{"compound": "InGa₂AsSb₂", "space_group": "Cm, no. 8", "system": "+2.4% [100] uniaxial strain", "method": "PBEsol", "lattice parameter a [Å]": 14.68, "length of lattice vector b [Å]": 4.303, "unit cell dimension c [Å]": 12.13, "ρ [g/cm³]": 5.506, "mean NN distance [Å]": 2.578, "shortest Sb nearest-neighbour distance [Å]": 2.624}
{"compound": "MgZn₅O₆", "space_group": "Cm, no. 8", "system": "under biaxial strain of -0.75% in the (001) plane", "method": "PBE", "electron effective mass m* [m₀]": 0.18}
{"compound": "YAl₄N₅", "space_group": "I4/mmm, no. 139", "method": "PBEsol", "average volume per atom [Å³/atom]": 9.9}
{"compound": "Pt₃Fe", "space_group": "C2/m, no. 12", "expt.": "Pt3Fe (Pm-3m): ordered moment 3.3 μB (for Fe, neutron diffraction)", "method": "PBE", "remark": "not the ground state", "electronic density of states near the Fermi level (within about 0.2 eV) [states/eV per atom]": 1.064, "average electron speed at the Fermi level [10⁵ m/s]": 3.393, "degree of spin polarisation around EF [%]": -31.98, "maximum atom-resolved spin moment [Bohr magnetons]": 3.225}
{"compound": "BaSrTa₂O₆", "space_group": "Amm2, no. 38", "method": "PET-OMat-S (machine-learned potential)", "average volume per atom [Å³/atom]": 13.7}
{"compound": "ordered Sn₀.₁₂₅Si₀.₈₇₅", "space_group": "P3m1, no. 156", "system": "+1.2% [0001] uniaxial strain", "method": "PBEsol", "average volume per atom [Å³/atom]": 21.7}
{"compound": "Ti₃PtSi₄", "space_group": "Pm, no. 6", "system": "under biaxial strain of +2% in the (001) plane", "method": "PET-OMAD-S (machine-learned potential)", "E(ε) − E(0) [meV/atom]": 2.319, "⟨σ∥⟩ (tension positive) [GPa]": 1.391}
{"compound": "tetragonal PbTiO3", "space_group": "P4mm", "system": "-3.6% biaxial strain in the (110) plane", "method": "PBE", "direction-averaged hole mass mh (harmonic mean) [m₀]": 0.521, "E(ε) − E(0) [meV/atom]": 20.47, "⟨σ∥⟩ (tension positive) [GPa]": -6.757}
{"compound": "CsBa₂PCl₂", "space_group": "P6̄m2, no. 187", "method": "PET-OMat-S (machine-learned potential)", "formation energy per atom [eV atom⁻¹]": -1.78}
{"compound": "Sr2TiRuO6", "space_group": "I4/m", "method": "PBEsol", "net magnetization [μB per atom]": 0.19}
{"compound": "CdZn5S3Se3", "space_group": "Cm", "method": "PET-OMat-S (machine-learned potential)", "formation energy per atom [eV atom⁻¹]": -0.71}
{"compound": "Sc₂InAl₂N₅", "space_group": "Immm, no. 71", "method": "PBE", "electron effective mass m* [m₀]": 0.67}
{"compound": "RhTe", "space_group": "Fm3̄m, no. 225", "expt.": "RhTe (P63/mmc): volume 19.51 Å³/atom (diffraction)", "method": "PET-OMAD-S (machine-learned potential)", "average volume per atom [Å³/atom]": 20.0}
{"compound": "InGa₂AlSb₄", "space_group": "Pmm2, no. 25", "method": "PET-OMAD-S (machine-learned potential)", "bulk modulus B [GPa]": 47}
{"compound": "Pb2GaSbO6", "space_group": "P4/mmm", "system": "+2% biaxial strain in the (100) plane", "method": "PBE0@PBE", "calculated minimum direct energy gap [eV]": 2.393}
{"compound": "WMoSTe3", "space_group": "P3m1", "system": "+1.2% uniaxial strain along [1-100]", "method": "GW (G0W0 from PBE)", "remark": "doubtful: the step to a band edge, which was taken from another method's bands, may not hold here", "calculated band gap [eV]": 0.52}
{"compound": "NaLiNb₂O₆", "space_group": "R3, no. 146", "method": "MACE-MPA-0 (machine-learned potential)", "average volume per atom [Å³/atom]": 12.0}
{"compound": "MoZrTiN₃", "space_group": "P3m1, no. 156", "method": "SevenNet-0 (machine-learned potential)", "remark": "without LO-TO splitting", "highest phonon wavenumber at q = 0 (without LO–TO splitting) [1/cm]": 512}
{"compound": "CdSnSi2O7", "space_group": "C2", "system": "+1.5% biaxial strain in the (001) plane", "method": "PBE", "average volume per atom [Å³/atom]": 12.6}
{"compound": "Ti₃MoSi₄", "space_group": "Pmmm, no. 47", "method": "PET-OMat-S (machine-learned potential)", "average volume per atom [Å³/atom]": 14.6}
{"compound": "CoFe", "space_group": "P2₁/m, no. 11", "expt.": "Fe0.5Co0.5 (B2, Pm-3m): ordered moment 3 μB (for Fe, ordered alloy, approximate value, polarised neutron diffraction)", "method": "RPBE", "electronic density of states near the Fermi level (within about 0.2 eV) [states/eV per atom]": 0.819, "average electron speed at the Fermi level [10⁵ m/s]": 3.426, "degree of spin polarisation around EF [%]": -64.90, "maximum atom-resolved spin moment [Bohr magnetons]": 2.733}
{"compound": "SnPbSeTe", "space_group": "Pm, no. 6", "method": "r2SCAN", "remark": "doubtful: the gap is so narrow that the bands may be crossed or inverted", "calculated band gap [eV]": 0.12}
{"compound": "LiGaSSe", "space_group": "P3m1, no. 156", "method": "PBE+D3(BJ)", "formation energy per atom [eV atom⁻¹]": -0.69}
{"compound": "CdSnO3", "space_group": "R32", "system": "-1.5% biaxial strain in the (0001) plane", "method": "PBEsol", "strain perpendicular to the (0001) plane [%]": 1.560}